DFT results

Calculations on the (010) surface of CoNiGeSi in Pmn21 (5.3 Å film) with PBEsol yield a surface energy σ of 2.3 J/m^2.
Calculations on bcc Fe(111) in No. 229 (9.0 Å thick) with PBEsol yield a work function of 4.0 eV. Experimentally, the (111) surface of Fe (Im-3m) has a work function of 4.81 eV (bcc, single crystal, (111) face, photoemission).
Calculations on NaAg3Ta2Sb2O12 in No. 146 with SevenNet-0 (machine-learned potential) yield an E_form of -1.7 eV atom⁻¹.
Calculations on a sheet of rhombohedral Bi2Se3 in R-3m (2 layers) with PBE+D3(BJ) yield an average nearest-neighbor distance of 2.900 Å, a thickness d from the bottommost to the topmost atom of 16.55 Å and a mean interlayer distance of 9.530 Å.
With PET-OMat-S (machine-learned potential), we obtain for EuSnN2 in No. 156 a Hill shear modulus of 18.74 GPa, a VRH-averaged elastic modulus E of 52.29 GPa, a second-order elastic constant C11 of 111.9 GPa, a second-order elastic constant C12 of 68.89 GPa, a second-order elastic constant C13 of 70.09 GPa and a second-order elastic constant C33 of 106.5 GPa.
Calculations on Sc2Pt3Si2 in No. 55 with LDA (remark: doubtful: it includes the strain energy of another functional's geometry) yield an E_form of -1.2 eV atom⁻¹.
With PBEsol, we obtain for TaWMo2Si8 in No. 35 a minimum optical phonon frequency ω_min at the Γ point (imaginary modes negative) of 119.0 cm-1.
Calculations on ordered AgAl0.75Ga0.25SeTe in No. 5 with LDA (remark: doubtful: it includes the strain energy of another functional's geometry) yield an E_form of -0.4 eV atom⁻¹.
Calculations on GaB3Sb2P2 in No. 35 with WC (remark: doubtful: the k-mesh, or the interpolation on it, may be too coarse) yield a Hill shear modulus of 71.85 GPa, a VRH-averaged elastic modulus E of 175.9 GPa, a VRH Poisson's ratio of 0.224, a hardness (Vickers, empirical estimate) of 10.85 GPa, a longitudinal sound velocity v_l (polycrystalline) of 6.309 km/s and a polycrystalline transverse sound velocity of 3.762 km/s.
With MACE-MPA-0 (machine-learned potential), we obtain for RbHg2 in No. 74 an E_form of -0.3 eV atom⁻¹.
Calculations on ScAlO3 in No. 148 with HSE03 yield a calculated E_g of 6.0 eV.
With r2SCAN, we obtain for Au(110) in No. 225 (17.2 Å thick) a work function of 5.0 eV. When the (110) surface of Au (Fm-3m) is measured, the work function is 5.37 eV (fcc, (110) face).
Calculations on the (0001) surface of HfZr2S6 in P-3m1 (8.7 Å film) with SCAN yield an E_vac − E_VBM of 5.7 eV.
With LDA, we obtain for SnSb2Te4 in No. 166 a mean atomic volume of 31 Å3/atom. In experiments on it, the volume is 31.94 Å³/atom (diffraction).
With PBEsol, we obtain for substitutional manganese on the zinc site (site 1 of 4) in MgZn2O3 in No. 156 (substitution level 1/12) an a of 3.260 Å, a lattice parameter c of 15.55 Å, an average distance from the dopant site to its 4 nearest neighbors of 2.019 Å and a ΔV/V (per-atom volumes) of 0.568 %.
Calculations on the (11-20) surface of MoP in P-6m2 (8.0 Å film) with WC yield a work function of 4.6 eV.
Calculations on the (001) surface of HfNbO4 in I41/a (7.8 Å film) with PBE yield a surface energy σ of 0.9 J/m^2.
Calculations on a nanosheet of SnCrTe3 with revTPSS yield a largest local spin magnetic moment μ_spin of 3.070 μ_B.
Calculations on ScVAlAs(100) in No. 31 (5.6 Å thick) with MACE-MPA-0 (machine-learned potential) yield a surface energy σ of 1.0 J/m^2.
With PBEsol, we obtain for PbFCl-type BaHCl(100) (10.9 Å thick) an E_vac − E_CBM of 1.3 eV.
With MS2, we obtain for ordered In0.5Al0.5N in No. 156 (ε_biaxial = +1%, strain plane (0001) in the ordered-cell basis) a calculated maximum bandgap in the neighbourhood of the Fermi energy of 1.076 eV and a calculated E_LUMO − E_HOMO of 1.076 eV. When In0.5Al0.5N (alloy, wurtzite, P63mc) is measured, the optical gap is 2.56 eV (film, sputtered on sapphire, degenerate n-type 10^20-10^21 cm-3, Burstein-Moss shifted).
Calculations on a neutral silicon vacancy (next to 1 Nb and 3 Te) in ScSi2NbTe8 in No. 8 (36-atom supercell, referenced to the pure elements) with PBE (remark: doubtful: it includes the strain energy of another functional's geometry) yield a formation energy of 1.2 eV.
Calculations on MoGeSi(110) in No. 107 (4.6 Å thick) with WC yield an electronic density of states near the Fermi level (within about 0.2 eV) of 0.736 states/eV per atom.
With PBEsol, we obtain for Zn4S3Se in P3m1 an a of 3.835 Å, a lattice parameter c of 12.57 Å, a theoretical density of 4.530 g/cm³, an average nearest-neighbor distance of 2.334 Å and a minimum nearest-neighbour distance of 2.317 Å.
Calculations on a neutral O vacancy (site 3 of 4) in GeSiO4 in P21 (24-atom cell) with HSE06@PBE yield a calculated maximum bandgap in the neighbourhood of the Fermi energy of 6.014 eV and a calculated E_LUMO − E_HOMO of 6.014 eV.
With rev-vdW-DF2, we obtain for a nanosheet of CdI2-type FeBr2 (5L) an average nearest-neighbor distance of 2.602 Å, a thickness d from the bottommost to the topmost atom of 27.98 Å and a mean interlayer distance of 6.241 Å.
With PBE, we obtain for a neutral P vacancy (next to 3 Al and 1 Ga) in AlGaP2 in P3m1 (32-atom cell) (remark: doubtful: the moment doesn't fit the electron count, so bands are partly filled on this k-mesh) a net spin magnetic moment per cell of 0.668 μ_B and a largest local spin magnetic moment μ_spin of 0.054 μ_B.
With PBEsol, we obtain for a (010) slab of Fe2Co (approx. thickness: 8 Å, orientation: {110} (parent cubic basis)) an a of 2.788 Å, a cell parameter along the b axis of 11.89 Å, an average nearest-neighbor distance of 2.389 Å and a thickness d from the bottommost to the topmost atom of 5.981 Å.
Calculations on SrFe2As2(101) in No. 139 (7.5 Å thick) with r2SCAN (remark: doubtful) yield an electronic density of states near the Fermi level (within about 0.2 eV) of 0.781 states/eV per atom.
With PBE, we obtain for neutral antisite gallium on the antimony sublattice in CuAu-ordered In0.5Ga0.5Sb (32-site supercell) an average outward relaxation of the first-neighbor shell around the defect of -0.167 Å and a largest atomic shift in the host crystal of 0.243 Å.
With PBEsol, we obtain for TaNbCN in No. 156 an electronic density of states near the Fermi level (within about 0.4 eV) of 0.493 states/eV per atom.
With PBEsol, we obtain for NbWGe2Si2(100) in No. 12 (16.3 Å thick) a work function of 4.3 eV.